First-principles data

When BiRuO3 (space group R3c) (-3.6% biaxial strain in the (0001) plane, other dimensions held) is calculated with vdW-DF-cx, the computed band gap is 0.00 eV.
We ran rev-vdW-DF2 on CsCl-type ScAl and found that its energy of formation is -0.47 eV per atom.
In the lab, AgInW2O8 (phase not stated) shows a band gap of 3.12 eV. When AgInW2O8 (space group P2) is calculated with DFT-HSE06, the computed band gap is 2.54 eV.
We ran GFN1-xTB (tight binding) on SnSi4C5 (space group R3m) and found that its mean electron mass is 0.62 electron masses.
We ran revTPSS on In5PAs2Sb2 (space group R3m) (remark: doubtful: it includes the strain energy of another functional's geometry) and found that its energy of formation is -0.08 eV per atom.
We ran DFT-PBEsol on HfWO5 (space group Pm) (+3.6% shear strain between [010] and [001]) and found that its mean electron mass is 0.63 electron masses.
When Y6TaNbO14 (space group C2/m) (+1.5% biaxial strain in the (010) plane) is calculated with SevenNet-l3i5+D3(BJ) (machine-learned potential), the energy relative to the unstrained cell is 5.862 meV/atom and the mean in-plane stress, positive in tension is 4.627 GPa.
We ran DFT (LDA) on Zr2CrB2 (space group P4/mbm) (remark: not the ground state) and found that its computed band gap is 0.00 eV.
When ZrN (cubic rocksalt, Fm-3m) is measured, the bulk modulus is 249 GPa. We ran MACE-MPA-0 (machine-learned potential) on ZrN (space group P63/mmc) and found that its bulk modulus is 226 GPa.
We ran DFT-PBE on Pb2LaNbO6 (space group Fm-3m) and found that its volume is 16.4 Å³ per atom.
When a two-dimensional crystal of GeBi2Te4 (-1% biaxial strain in its plane) is calculated with DFT-PBEsol, the energy relative to the unstrained cell is 1.791 meV/atom and the mean in-plane stress, positive in tension is -1.113 N/m.
When NbZrCN (space group R3m) is calculated with DFT-PBEsol, the density of states within about 0.2 eV of the Fermi level is 0.337 states/eV per atom and the mean Fermi velocity is 6.548 10⁵ m/s.
When CaMgNH (space group I41md) is calculated with DFT-PBEsol (remark: doubtful: it includes the strain energy of another functional's geometry), the energy relative to the I-4m2 order is -19.12 meV/atom.
Measurements on LiNbO3 (R3c) find a shear modulus of 68 GPa, a Young's modulus of 170 GPa, a C11 of 200 GPa (single crystal, constant electric field), a C12 of 53 GPa (trigonal, single crystal, 298 K) and a C13 of 75 GPa (trigonal, single crystal, 293 K, ultrasonic). We ran DFT-PBEsol on ferroelectric LiNbO3 (space group R3c) and found that its shear modulus (Hill average) is 67.24 GPa, its Young's modulus (Hill average) is 169.1 GPa, its elastic constant C11 is 202.1 GPa, its elastic constant C12 is 61.44 GPa and its elastic constant C13 is 71.70 GPa.
When cubic perovskite CsCaF3 (space group Pm-3m) is calculated with DFT-PBEsol (remark: doubtful), the volume is 18.2 Å³ per atom.
We ran DFT-HSE06 on TaNbO5 (space group Pm) and found that its computed smallest direct gap is 3.775 eV.
Measurements on SiO2 (P3121) find a highest zone-centre phonon of 1157 cm⁻¹ (1.5 K, infrared reflectivity fit). We ran DFT (LDA) on SiO2 (space group P3121) (remark: without LO-TO splitting) and found that its top optical phonon is 1146 cm⁻¹.
Measurements on K3NaSe2O8 (P-3m1) find a volume of 16.29 Å³/atom (diffraction). We ran DFT-r2SCAN on glaserite-type K3NaSe2O8 and found that its volume is 15.8 Å³ per atom.
When PdAuAg6 (space group P4/mmm) (-3% uniaxial strain along [001]) is calculated with MS2, the density of states within about 0.2 eV of the Fermi level is 0.237 states/eV per atom.
When beta-InSe (space group P63/mmc) (+0.8% biaxial strain in the (0001) plane) is calculated with r2SCAN+D4, the energy relative to the unstrained cell is 0.989 meV/atom and the mean in-plane stress, positive in tension is 0.652 GPa.
We ran AM05 on YAlN2 (space group P3m1) and found that its mean electron mass is 0.31 electron masses.
We ran MACE-MPA-0 (machine-learned potential) on Cd3In2SnO8 (space group Cm) and found that its bulk modulus is 117 GPa.
When TiMoN2 (space group P-6) (+2% uniaxial strain along [11-20], other dimensions held) is calculated with DFT-r2SCAN (remark: doubtful), the density of states within about 0.4 eV of the Fermi level is 0.217 states/eV per atom.
When SnSi3 (space group P-4m2) is calculated with GFN1-xTB (tight binding), the volume is 24.1 Å³ per atom.